formula, space group, system, functional, remark, volume [Å³/atom], expt.
monoclinic ZrTiAu2Al2, C2/m, -, EAM (force field), doubtful: it relaxed to a cell whose proportions differ from the given one's by over 8%, 18.9, -
monoclinic SnHg4Se2Te3, Cm, -, PBEsol, -, 28.7, -
MoSi2-type Au2Al, -, -, LDA, -, 15.7, -
Cu2TeBr6, R-3, -2.4% uniaxial strain along [1-100], rVV10, -, 28.3, -
trigonal SrCa2O3, P-3m1, external pressure of 6 GPa, PET-OMat-S (machine-learned potential), -, 14.5, -
trigonal Mg3ZnO4, P3m1, -, rigid-ion Morse (force field), -, 12.0, -
monoclinic Al3GaSe6, Cm, -, HSE06, -, 28.0, -
SrMgCu2Ga2, P-3m1, -, PET-OMAD-S (machine-learned potential), -, 19.1, -
CaAuSi, P-6m2, -, r²SCAN, -, 21.4, -
antifluorite dilithium oxide, -, uniaxial [001] strain of +1%, WC, -, 8.4, unstrained Li2O (Fm-3m): volume 8.22 Å³/atom (diffraction)
rhombohedral ZnAu, R-3m, (4+4) SL, PBEsol, -, 15.7, ZnAu (Pm-3m): volume 15.48 Å³/atom (diffraction)
rhombohedral SiSTe, R-3m, +1.5% isotropic strain within the (0001) plane, r2SCAN+rVV10, -, 23.2, -